DFT results

| Compound | Symmetry | System | experimental value | Theory | E$_{form}$ [eV/atom] |
|---|---|---|---|---|---|
| KLiZn2As2 | P-3m1 | - | - | r2SCAN+rVV10 | -0.6 |
| tetragonal MnCs$_{3}$H$_{5}$ | #140 | - | - | r²SCAN | -0.3 |
| tetragonal Sc$_{3}$CaGe$_{4}$Te$_{4}$ | #99 | - | - | r2SCAN+rVV10 | -0.8 |
| Zn4Si | P-3m1 | no spin | - | r²SCAN | 0.1 |
| rhombohedral HfCdN$_{2}$ | #166 | - | - | r²SCAN | -1.0 |
| monoclinic praseodymium orthoborate (PrBO$_{3}$) | #11 | - | - | HSE | -3.1 |
| orthorhombic RuNaO$_{3}$ | #63 | - | - | r²SCAN | -1.4 |
| rhombohedral NbNa$_{2}$N$_{2}$ | #166 | - | - | r2SCAN+rVV10 | -0.8 |
| orthorhombic CuCaO$_{3}$ | #62 | - | - | r²SCAN | -1.5 |
| trigonal Th$_{2}$CH$_{2}$ | #164 | - | - | r2SCAN+D4 | -0.7 |
| monoclinic Ta$_{4}$C$_{3}$ | #12 | - | - | r²SCAN | -0.7 |
| stannite CZGeSe | #121 | - | - | HSE | -0.5 |
| trigonal Al$_{4}$HfC$_{4}$ | #164 | - | - | r²SCAN | -0.4 |
| Ni5O7 | C2/m | - | - | r2SCAN+U | -1.0 |
| hexagonal indium monobismuthide (InBi) | #187 | - | - | r2SCAN+rVV10 | 0.0 |
| tetragonal Au$_{2}$Ta | #139 | - | - | r2SCAN+rVV10 | 0.0 |
| Cs2HfWB2O9 | Pna21 | - | - | r²SCAN | -2.7 |
| TaAlSi | Cmcm | - | - | r2SCAN+D4 | -0.4 |
| Na8Pd4TeS7 | Pm | - | - | rev-vdW-DF2 | -0.8 |
| ScHfOs2 | Fm-3m | - | - | r²SCAN | -0.6 |
| monoclinic ZnAg$_{2}$GeTe$_{4}$ | #7 | - | - | HSE06+D3 | -0.2 |
| BC2P | Pna21 | - | - | r²SCAN | -0.1 |
| half-Heusler BiNiMg | - | - | - | r2SCAN+rVV10 | -0.2 |
| monoclinic GaIn$_{8}$Ag$_{3}$ | #5 | - | - | GGA-PBEsol | 0.0 |
| tetragonal RuLuSi$_{3}$ | #107 | - | - | r²SCAN | -0.6 |
| zircon-type uranous silicate | - | - | formation enthalpy = -1970 kJ/mol, or -3.403 eV/atom (powder, 298 K, oxide melt solution calorimetry) | r2SCAN+U | -3.4 |
| tetragonal InRu$_{3}$Sc$_{4}$ | #123 | - | - | r²SCAN | -0.6 |
| ZnPo | F-43m | - | - | r2SCAN+rVV10 | -0.3 |
| monoclinic W$_{2}$HCl$_{5}$ | #8 | - | - | r2SCAN+U+rVV10 | -0.8 |
| rhombohedral Hf$_{3}$NH$_{4}$ | #166 | - | - | GGA-PBEsol | -0.9 |
| rhombohedral Ga$_{2}$CoFe$_{4}$ | #166 | - | - | r²SCAN | -0.1 |
| Sb8Se3S9 | P-1 | - | - | HSE06+D3 | -0.3 |